Calculated properties

[HSE06 hybrid DFT] ordered YAs0.5Sb0.5, (11-20) thin film, thickness ≈ 8 Å, indices referred to the ordered cell, La substituted for the outermost Y: work function = 2.96 eV
[DFT (PBEsol)] rhombohedral Rh3Cu(11-20) slab (No. 166), thickness t = 4.0 Å: work function = 4.48 eV
[DFT (PBEsol)] trigonal In2Te(0001) slab (No. 164), thickness t = 16.6 Å: work function = 3.80 eV
[r2SCAN meta-GGA] ZrAuAl2, (001) thin film, thickness ≈ 13 Å, indices referred to the ordered cell, Sn substituted for the outermost Al: work function = 4.61 eV
[HSE06 hybrid DFT] LiNi2Si, (110) film, about 10 Å thick, with Mg for the outermost Li: work function = 3.83 eV
[DFT (PBEsol)] tetragonal V3Al(1 1 0) slab (No. 123), thickness t = 8.6 Å: work function = 4.81 eV
[DFT (PBEsol)] Y2Zn2Al, (100) thin film, around 10 Å in thickness, indices relative to the ordered structure's axes: work function = 3.08 eV
[optPBE-vdW] PtSe2, chlorine-on-selenium substitution in a sheet, 12.5% Cl-doped (remark: doubtful): work function = 4.92 eV
[DFT (PBEsol)] HfSbS4, fluorine-on-sulfur substitution (next to 2 Hf and 1 Sb) in a sheet, 1 in every 24 substituted (remark: doubtful): work function = 5.82 eV
[vdW-DF-cx] Ba5Sr4 (I4/mmm), (100) surface, 21.5 Å film: work function = 0.74 eV
[DFT-LDA] TaIr3 (R-3m), (0001) surface, 17.8 Å film: work function = 5.16 eV
[r2SCAN meta-GGA] ScZrPtPd, (110) thin film, about 9 Å thick, with nickel in place of the outermost palladium: work function = 3.55 eV
[DFT (PBEsol)] Y4AgIn (P4/mmm), (110) surface, 5.0 Å film: work function = 3.20 eV
[HSE06 hybrid DFT] Y3PSe2, (10-10) film, about 14 Å thick ({211} on the underlying cubic axes), with La for the outermost Y: work function = 2.71 eV
[r2SCAN+SOC] rhombohedral Ba2AuSi(11-20) slab (No. 160), thickness t = 6.7 Å: work function = 2.40 eV
[HSE06 hybrid DFT] Ta3WMn2, (101) thin film, ~12 Å slab cut parallel to {310} of the cubic parent structure, with Cr occupying the outermost Mn sites (remark: doubtful: the result may owe much to the strain of another method's geometry): work function = 4.10 eV
[r2SCAN+rVV10] TiNiSi-type MnCoGe(0 1 0) slab, thickness t = 7.4 Å: work function = 4.79 eV
[r2SCAN+SOC] Cu3Au-type TiPt3(3 1 1) slab, thickness t = 7.1 Å: work function = 4.93 eV; vs measured: TiPt3 (Pm-3m): work function = 5.02 eV (single crystal, (111) face, ultraviolet photoelectron spectroscopy)
[HSE06 hybrid DFT] tetragonal Hf2PdCu(1 1 0) slab (No. 123), thickness t = 4.6 Å: work function = 4.01 eV
[mBEEF] MgLaYAl, (110) thin film, ca. 8 Å thick: work function = 3.63 eV
[r2SCAN meta-GGA] rhombohedral Pt2CuZn(11-20) slab (No. 166), thickness t = 4.1 Å: work function = 4.88 eV
[DFT (PBEsol)] CsCl-type RhGa(1 1 0) slab, thickness t = 4.2 Å: work function = 4.88 eV
[DFT (PBEsol)] TbTi2Ga4 (I4/mmm), (101) surface, 12.6 Å film: work function = 4.45 eV
[HSE06 hybrid DFT] orthorhombic AuAg5Zn6(0 1 0) slab (No. 65), thickness t = 6.6 Å (remark: doubtful: the k-mesh, or the interpolation on it, may be too coarse): work function = 4.50 eV
[r2SCAN+SOC] tetragonal Nb5Se4(1 1 0) slab (No. 87), thickness t = 13.9 Å: work function = 3.74 eV
[r2SCAN meta-GGA] tetragonal CaRuP(1 0 1) slab (No. 129), thickness t = 10.4 Å (remark: doubtful: the cells may differ in a second way, such as a distortion that only some of them made, so their differences needn't come from the stated change): work function = 3.33 eV
[BLYP] HgGaTeI, neutral Hg-on-I antisite in a sheet, 36-atom cell (remark: doubtful): work function = 3.97 eV
[r2SCAN+rVV10] orthorhombic CrRu2(1 0 0) slab (No. 62), thickness t = 5.1 Å: work function = 4.70 eV
[HSE06 hybrid DFT] rhombohedral Co3Ni(11-20) slab (No. 166), thickness t = 7.3 Å: work function = 4.23 eV
[DFT (PBEsol)] PtAg3 (I4/mmm), (100) surface, 8.1 Å film: work function = 4.80 eV
[HISS] tetragonal ZrCo4Ge6(1 0 0) slab (No. 121), thickness t = 9.2 Å: work function = 4.47 eV
[r2SCAN meta-GGA] tetragonal TmNi2P2(1 0 0) slab (No. 139), thickness t = 3.8 Å: work function = 3.89 eV